DFT results

With N12, we obtain for Se<sub>2</sub>SnTe<sub>2</sub>Zn<sub>2</sub> (P2) (at 2 GPa) a lowest ω<sub>opt</sub>(Γ) (< 0 if imaginary) of 49.74 cm-1. Calculations on Al<sub>4</sub>GaInP<sub>2</sub>Sb<sub>4</sub> (Cm) with DFT-PBEsol (remark: doubtful) yield a total (electronic + ionic) dielectric constant of 14.3. Calculations on Mn<sub>6</sub>NbTa<sub>2</sub>V<sub>3</sub> (Cmmm) (under biaxial strain of +3% in the (010) plane) with DFT (LDA) yield a DOS within ~0.4 eV of E<sub>F</sub> of 0.624 states/eV per atom. Calculations on AsIn<sub>6</sub>P<sub>2</sub>Sb<sub>3</sub> (C2/m) with DFT-r2SCAN yield a DOS within ~0.4 eV of E<sub>F</sub> of 0.437 states/eV per atom, a G<sub>VRH</sub> of 24.71 GPa, a VRH Young's modulus of 65.74 GPa, a highest phonon frequency at q = 0 for the cell used in the calculation of 225.6 cm-1, a mixing energy relative to In<sub>2</sub>AsSb and In<sub>2</sub>PSb in the R-3m structure of 0.927 meV/atom and a Hill-averaged Poisson ratio of 0.330. Calculations on AlFeLa<sub>2</sub>O<sub>6</sub> (I4/m) (under biaxial strain of +1.5% in the (001) plane) with r2SCAN+rVV10 (remark: not the ground state) yield a V/N of 11.6 Å3/atom. Calculations on MoCuPt (I4mm) with rSCAN yield a calculated bandgap energy of 0.00 eV. Calculations on BaCaLi<sub>2</sub>P<sub>2</sub> (P-3m1) with DFT-PBEsol yield an orientationally averaged effective hole mass (harmonic average) of 0.220 m_e, a G<sub>VRH</sub> of 35.58 GPa, a VRH Young's modulus of 85.65 GPa, an elastic stiffness constant C<sub>11</sub> of 102.9 GPa and an elastic stiffness constant C<sub>12</sub> of 21.50 GPa. With DFT (LDA), we obtain for TiSi4C5 (Cm) a DOS within ~0.2 eV of E<sub>F</sub> of 0.270 states/eV per atom. Calculations on CSiSn (P-3m1) (+3% [1-100] uniaxial strain) with DFT-HSE06 yield a lowest ω<sub>opt</sub>(Γ) (< 0 if imaginary) of 76.37 cm-1. Calculations on C<sub>2</sub>SbSc<sub>4</sub>Sn (P-6m2) with DFT-HSE06 yield a DOS within ~0.2 eV of E<sub>F</sub> of 0.284 states/eV per atom. Calculations on Cs<sub>3</sub>FO<sub>4</sub>S (P-43m) with DD-RSH-CAM yield a calculated direct band gap of 9.221 eV. With MACE-MPA-0 (machine-learned potential), we obtain for RbBiIn2I6 (R3) an enthalpy of formation of -0.82 eV per atom. With MVS, we obtain for Al<sub>2</sub>As<sub>3</sub>Ga<sub>2</sub>Sb (Amm2) a calculated direct band gap of 1.308 eV. Calculations on BaB2HfO6 (R-3) with DFT-HSE06 yield a calculated bandgap energy of 6.55 eV. Calculations on NbIrSn (F-43m) (+1.6% biaxial strain in the (001) plane) with DFT-r2SCAN yield a calculated bandgap energy of 0.77 eV. With DFT-PBEsol, we obtain for CO<sub>2</sub> (carbon dioxide) (P4<sub>3</sub>2<sub>1</sub>2) (remark: without LO-TO splitting) a highest optical phonon frequency at Γ of 1242 cm-1. In experiments on CO2 (alpha-CO2 (cubic), Pa-3), the highest zone-centre phonon is 2344 cm⁻¹ (film, 65 K, infrared transmission spectroscopy). With vdW-DF-cx, we obtain for CaPbSe<sub>2</sub> (P4/mmm) a V/N of 27.9 Å3/atom. With DFT-r2SCAN, we obtain for BaMgSe<sub>2</sub> (Cmcm) a V/N of 29.8 Å3/atom. Calculations on NaBO<sub>2</sub> (sodium metaborate) (Cmc2<sub>1</sub>) (+3% [010] uniaxial strain) with DFT-HSE06 yield a calculated bandgap energy of 6.01 eV. With DFT-HSE06, we obtain for AgCoCuTi (P4mm) (at 8 GPa) a calculated bandgap energy of 0.00 eV. With DFT-r2SCAN, we obtain for L12 Ni3Sn (Pm-3m) (+3% biaxial strain in the (001) plane) a DOS within ~0.2 eV of E<sub>F</sub> of 0.628 states/eV per atom, an average Fermi velocity of 1.643 10⁵ m/s, an E<sub>strained</sub> − E<sub>unstrained</sub> of 16.30 meV/atom and a mean in-plane stress (negative in compression) of 6.520 GPa. With DFT-PBEsol, we obtain for CuPdSr<sub>2</sub> (R3m) (under biaxial strain of -3% in the (11-20) plane) a DOS within ~0.2 eV of E<sub>F</sub> of 0.637 states/eV per atom, an average Fermi velocity of 4.557 10⁵ m/s, an E<sub>strained</sub> − E<sub>unstrained</sub> of 8.265 meV/atom and a mean in-plane stress (negative in compression) of -1.466 GPa. With MACE-MPA-0 (machine-learned potential), we obtain for As<sub>2</sub>Cd<sub>2</sub>Ge<sub>2</sub>P<sub>2</sub>PbSn (P1) (biaxially strained by +1.6% in the (100) plane, cell otherwise fixed) an E<sub>strained</sub> − E<sub>unstrained</sub> of 3.601 meV/atom and a mean in-plane stress (negative in compression) of 1.371 GPa. With PET-OMat-S (machine-learned potential), we obtain for Al<sub>2</sub>PtTi (Fm-3m) an enthalpy of formation of -0.62 eV per atom.